DFT results

crystal  symmetry  case  functional  remark  highest Γ-point phonon frequency [1/cm]  measured
ordered Zr0.5Hf0.5O2  P-4m2  -  DFT (PBE)  without LO-TO splitting  640  -
NaCl-type BaS  -  uniaxially strained by -1% along [110]  DFT (PBEsol)  without LO-TO splitting  151  unstrained BaS (Fm-3m): highest zone-centre phonon 150 cm⁻¹ (infrared reflection TO mode)
In3PAs2  I-4m2  -1.5% isotropic strain within the (001) plane  DFT (PBEsol)  without LO-TO splitting  304  -
B2 MoTa  -  -  SevenNet-l3i5 (machine-learned potential)  without LO-TO splitting  158  -
ordered CdS0.5Se0.5  P3m1  -  DFT (PBEsol)  without LO-TO splitting  289  -
B4N3P  Imm2  -  PBE+D4  without LO-TO splitting  1533  -
Al3CuIr  P3m1  -  PET-OMat-S (machine-learned potential)  without LO-TO splitting  366  -
TiBaO2Te  I4mm  -  MACE-MPA-0 (machine-learned potential)  without LO-TO splitting  437  -
Ba2SeS  P4/mmm  +3.6% biaxial strain in the (001) plane, other dimensions held  MACE-MPA-0+D3(BJ) (machine-learned potential)  without LO-TO splitting  150  -
NbW2CN2  Pm  -  MACE-MPA-0 (machine-learned potential)  without LO-TO splitting  616  -
zinc-blende GaN  -  -  DFT (PBE)  without LO-TO splitting  513  highest zone-centre phonon 552 cm⁻¹
CaAl2Si2-type Mg2BaAs2  -  -  DFT (PBE)  without LO-TO splitting  263  -
SnCuO2  -  freestanding sheet, +2.25% equibiaxial in-plane strain  DFT (PBEsol)  without LO-TO splitting  505  -
MgSiN2  P3m1  +1% isotropic strain within the (0001) plane  RPBE  without LO-TO splitting  1005  unstrained MgSiN2 (wurtzite-derived orthorhombic, Pna21): highest zone-centre phonon 1026 cm⁻¹ (powder, Raman)
Al2ScLaO6  P4/mmm  -  DFT-LDA  without LO-TO splitting  914  -
PtCs2F6  P-3m1  -  DFT (PBE)  without LO-TO splitting  544  highest zone-centre phonon 590.7 cm⁻¹ (low-temperature Raman)
Cd4ZnAuLi2  R3m  -  PET-OMAD-S (machine-learned potential)  without LO-TO splitting  346  -
GeTiO4  F-43m  -  DFT (PBEsol)  without LO-TO splitting  1018  -
In2AlAs3  I-4m2  -3% uniaxial strain along [110]  DFT (PBEsol)  without LO-TO splitting  348  -
PtVS4  P2/m  -  PBE+D3(BJ)  without LO-TO splitting  336  -
LaSc2S4I  P4/mmm  -3% uniaxial strain along [100], other dimensions held  DFT (PBEsol)  without LO-TO splitting  353  -
NbSeTe  -  sheet  PET-OMat-S (machine-learned potential)  without LO-TO splitting  260  -
CdZnTe2  R3m  -2.25% biaxial strain in the (0001) plane  MACE-MPA-0 (machine-learned potential)  without LO-TO splitting  160  -
NbLuO4  P-4m2  -  DFT (PBEsol)  without LO-TO splitting  656  -
NiFeV2S2  Pm  -  PET-OMat-S (machine-learned potential)  without LO-TO splitting  436  -
ordered Mg0.5Cd0.5F2  Cmmm  +1.5% isotropic strain within the (010) plane  DFT (PBEsol)  without LO-TO splitting  471  -
Co3Ru  C2/m  -  PET-OMat-S (machine-learned potential)  without LO-TO splitting  237  -
tetragonal SrC2  I4/mmm  -3% uniaxial strain along [110]  DFT (PBEsol)  without LO-TO splitting  1838  unstrained SrC2 (I4/mmm): highest zone-centre phonon 1852 cm⁻¹ (Raman)
GaReCo2  Fm-3m  -  MACE-MPA-0 (machine-learned potential)  without LO-TO splitting  198  -
GeSi5  Imm2  -  GFN1-xTB (tight binding)  without LO-TO splitting  441  -
rock-salt ZnO  Fm-3m  uniaxially strained by +2% along [110]  DFT (PBEsol)  without LO-TO splitting  273  ZnO (P63mc): highest zone-centre phonon 552 cm⁻¹ (the silent B1 mode, at 10 K, by inelastic neutron scattering, on a single crystal)
ordered Sn0.5Si0.5O2  Cmmm  (001) plane strained biaxially by -1.5%, remaining dimensions unchanged  DFT (PBEsol)  without LO-TO splitting  870  -